DFT results

PET-OMat-S (machine-learned potential) run on InNaTe2 (R-3m) finished: GH = 14.96 GPa, Hill-averaged Young's modulus = 38.12 GPa, C11 = 53.29 GPa, C12 = 22.05 GPa, C13 = 15.75 GPa, C33 = 42.74 GPa
PET-OMat-S (machine-learned potential) run on Cl6KLiPd (P312) finished: GH = 6.62 GPa, Hill-averaged Young's modulus = 17.16 GPa, C11 = 26.75 GPa, C12 = 10.31 GPa, C13 = 8.80 GPa, C33 = 18.85 GPa
MACE-MPA-0+D3(BJ) (machine-learned potential) run on Ba3Se5V (I4/mcm) finished: GH = 22.19 GPa, Hill-averaged Young's modulus = 55.85 GPa, C11 = 58.27 GPa, C12 = 24.55 GPa, C13 = 30.47 GPa, C33 = 60.65 GPa
PET-OMAD-S (machine-learned potential) run on P-AlCTi3 finished: GH = 91.84 GPa, Hill-averaged Young's modulus = 228.5 GPa, C11 = 308.2 GPa, C12 = 68.88 GPa, C44 = 76.86 GPa, Voigt-Reuss-Hill Poisson ratio ν_VRH = 0.244; vs experiment: shear modulus = 83.4 GPa (powder), Young's modulus = 208.9 GPa (powder), Poisson's ratio = 0.25 (powder)
PBEsol run on AsBa2BiCd (Cmc2_1) finished: GH = 19.20 GPa, Hill-averaged Young's modulus = 48.73 GPa, maximum zone-centre vibrational frequency of the computational cell = 150.6 cm-1, mixing enthalpy with respect to Cmc21 Ba2CdBi2 and Cmc21 Ba2CdAs2 = -1.229 meV/atom, Voigt-Reuss-Hill Poisson ratio ν_VRH = 0.269, polycrystalline longitudinal sound velocity = 3.078 km/s
PET-OMat-S+D3(BJ) (machine-learned potential) run on BrI3La4Pt4 (Cm) finished: GH = 10.31 GPa, Hill-averaged Young's modulus = 27.68 GPa, maximum zone-centre vibrational frequency of the computational cell = 168.4 cm-1, mixing enthalpy with respect to P-3m1 LaPtI and P-3m1 LaPtBr = 1.902 meV/atom, Voigt-Reuss-Hill Poisson ratio ν_VRH = 0.343
PET-OMat-S (machine-learned potential) run on As6Ga5In (P31m) finished: GH = 33.84 GPa, Hill-averaged Young's modulus = 84.36 GPa, maximum zone-centre vibrational frequency of the computational cell = 251.0 cm-1, mixing enthalpy with respect to P63mc InAs and P63mc GaAs = 6.175 meV/atom, Voigt-Reuss-Hill Poisson ratio ν_VRH = 0.246, hardness (Vickers, empirical estimate) = 5.110 GPa
PET-OMat-S (machine-learned potential) run on SbTiV2 (Ama2) finished: GH = 52.96 GPa, Hill-averaged Young's modulus = 140.9 GPa, Voigt-Reuss-Hill Poisson ratio ν_VRH = 0.330, polycrystalline longitudinal sound velocity = 5.426 km/s, polycrystalline transverse sound velocity = 2.731 km/s, elastic-constant Debye temperature TD = 362.8 K